{"compound": "tetragonal Ba4C2CuNaO10", "space_group": "I-42m, no. 121", "system": "neutral Ba vacancy, 36-atom cell", "method": "DD-PBE0", "theoretical largest energy gap near the Fermi level [eV]": 3.472, "theoretical electronic gap between occupied and empty levels [eV]": 3.472, "total spin magnetic moment of the cell [μB]": 2, "largest local magnetic moment (spin contribution) [μB]": 0.527}
{"compound": "zinc-blende CdTe", "experiment": "band gap = 1.43 eV (zincblende, 298 K)", "method": "DD-RSH-CAM", "theoretical largest energy gap near the Fermi level [eV]": 1.549, "theoretical electronic gap between occupied and empty levels [eV]": 1.549}
{"compound": "monoclinic O8Ta2Zn3", "space_group": "C2/c, no. 15", "system": "B substituting for Zn (site 2 of 2), 1 in 6", "experiment": "undoped O8Ta2Zn3 (C2/c): band gap = 4.5 eV (powder, UV-Vis diffuse reflectance)", "method": "PBEsol", "theoretical largest energy gap near the Fermi level [eV]": 3.312, "theoretical electronic gap between occupied and empty levels [eV]": 0.000}
{"compound": "InGaAs2", "space_group": "Pmm2", "system": "Bi substituting for As (next to 3 Ga and 1 In), 1 in 12", "experiment": "undoped Ga0.5In0.5As (alloy, F-43m): band gap = 0.81 eV", "method": "HSE06", "theoretical largest energy gap near the Fermi level [eV]": 0.411, "theoretical electronic gap between occupied and empty levels [eV]": 0.411}
{"compound": "ZrMoSe4", "system": "sheet", "method": "MS-B86bl", "theoretical largest energy gap near the Fermi level [eV]": 0.380, "theoretical electronic gap between occupied and empty levels [eV]": 0.380}
{"compound": "monoclinic Ga2Te3", "space_group": "Cm, no. 8", "system": "neutral Te vacancy (2-fold site), 35-atom cell", "experiment": "undoped Ga2Te3 (defect zincblende, F-43m): band gap = 1.35 eV", "method": "HSE06", "theoretical largest energy gap near the Fermi level [eV]": 1.033, "theoretical electronic gap between occupied and empty levels [eV]": 1.033}
{"compound": "Ba3Sb2P", "space_group": "P-62m", "system": "neutral P vacancy, 36-atom cell", "method": "HSE06", "theoretical largest energy gap near the Fermi level [eV]": 0.454, "largest local magnetic moment (spin contribution) [μB]": 0.015}
{"compound": "rhombohedral ordered Cd0.5Zn0.5In2O4", "space_group": "R3m, no. 160", "method": "HSE06", "theoretical largest energy gap near the Fermi level [eV]": 2.071, "theoretical electronic gap between occupied and empty levels [eV]": 2.071}
{"compound": "trigonal SZn", "space_group": "P3m1, no. 156", "system": "Ti substituting for Zn (site 3 of 8), 1 in 24", "experiment": "undoped SZn (sphalerite, F-43m): band gap = 3.6 eV (at Γ)", "method": "PBE0", "remark": "doubtful", "theoretical largest energy gap near the Fermi level [eV]": 2.269}
{"compound": "spinel CdIn2O4", "space_group": "Fd-3m", "method": "evGW0@r²SCAN", "theoretical largest energy gap near the Fermi level [eV]": 2.275, "theoretical electronic gap between occupied and empty levels [eV]": 2.275}
{"compound": "ilmenite NiO3Ti", "experiment": "ordered moment = 2.25 μB (ilmenite, for Ni)", "method": "sX-LDA", "remark": "not the ground state", "theoretical largest energy gap near the Fermi level [eV]": 4.773, "theoretical electronic gap between occupied and empty levels [eV]": 4.773, "largest local magnetic moment (spin contribution) [μB]": 1.808}
{"compound": "orthorhombic S4SnTe", "space_group": "Pmn2_1, no. 31", "system": "Bi substituting for Te, 1 in 4", "method": "rVV10", "remark": "doubtful", "theoretical largest energy gap near the Fermi level [eV]": 0.238}
{"compound": "trigonal MoSeTe", "space_group": "P-3m1, no. 164", "system": "neutral Te-on-Se antisite (site 1 of 2), 36-atom cell", "method": "M06", "theoretical largest energy gap near the Fermi level [eV]": 1.611, "theoretical electronic gap between occupied and empty levels [eV]": 1.611}
{"compound": "monoclinic Ge2InO7Sc", "space_group": "C2, no. 5", "system": "Y substituting for Sc, 1 in 4", "method": "r²SCANh", "theoretical largest energy gap near the Fermi level [eV]": 4.499, "theoretical electronic gap between occupied and empty levels [eV]": 4.499}
{"compound": "tetragonal GeLi2MgS4", "space_group": "I-4, no. 82", "method": "PBE0-1/3", "theoretical largest energy gap near the Fermi level [eV]": 5.431, "theoretical electronic gap between occupied and empty levels [eV]": 5.431}
{"compound": "Ba2CdH6", "space_group": "I4/mmm", "system": "neutral Ba-on-Cd antisite, 36-atom cell", "method": "r²SCAN50", "theoretical largest energy gap near the Fermi level [eV]": 4.463, "theoretical electronic gap between occupied and empty levels [eV]": 4.463}
{"compound": "monoclinic Cl2I2Zr", "space_group": "P2/c, no. 13", "system": "neutral Cu at an interstitial site, 30-atom cell", "method": "HSE06+D3(BJ)", "remark": "doubtful", "theoretical largest energy gap near the Fermi level [eV]": 2.091, "total spin magnetic moment of the cell [μB]": 1}
{"compound": "SrYBS4", "space_group": "P21/m", "system": "Zn substituting for B, 1 in 4", "method": "r²SCAN+rVV10", "theoretical largest energy gap near the Fermi level [eV]": 1.799, "theoretical electronic gap between occupied and empty levels [eV]": 0.000}
{"compound": "triclinic O3PY3", "space_group": "P-1, no. 2", "method": "r²SCAN+D3(BJ)-ATM", "theoretical largest energy gap near the Fermi level [eV]": 1.699, "theoretical electronic gap between occupied and empty levels [eV]": 1.699}
{"compound": "monoclinic CaGeO8P2", "space_group": "C2/c, no. 15", "system": "Si substituting for Ge, 1 in 4", "method": "DD-r²SCANH", "theoretical largest energy gap near the Fermi level [eV]": 8.902, "theoretical electronic gap between occupied and empty levels [eV]": 8.902}
{"compound": "trigonal S4Se2Zr3", "space_group": "P-3m1, no. 164", "system": "P substituting for Se, 1 in 14", "method": "HSE06+D3(BJ)", "remark": "doubtful: the k-mesh, or the interpolation on it, may be too coarse", "theoretical largest energy gap near the Fermi level [eV]": 1.117}
{"compound": "monoclinic CrCuO2", "space_group": "C2/m, no. 12", "experiment": "CrCuO2 (R-3m): band gap = 3.2 eV", "method": "GW (G₀W₀@r²SCAN)", "theoretical largest energy gap near the Fermi level [eV]": 2.801, "theoretical electronic gap between occupied and empty levels [eV]": 2.801}
{"compound": "rhombohedral I6Na2SbTl", "space_group": "R3, no. 146", "system": "neutral Na vacancy (site 1 of 2), 30-atom cell", "method": "HISS", "theoretical largest energy gap near the Fermi level [eV]": 2.035, "theoretical electronic gap between occupied and empty levels [eV]": 0.000}
{"compound": "ordered Sn0.75Ge0.25SSe", "system": "isolated sheet", "method": "HISS", "theoretical largest energy gap near the Fermi level [eV]": 1.570, "theoretical electronic gap between occupied and empty levels [eV]": 1.570}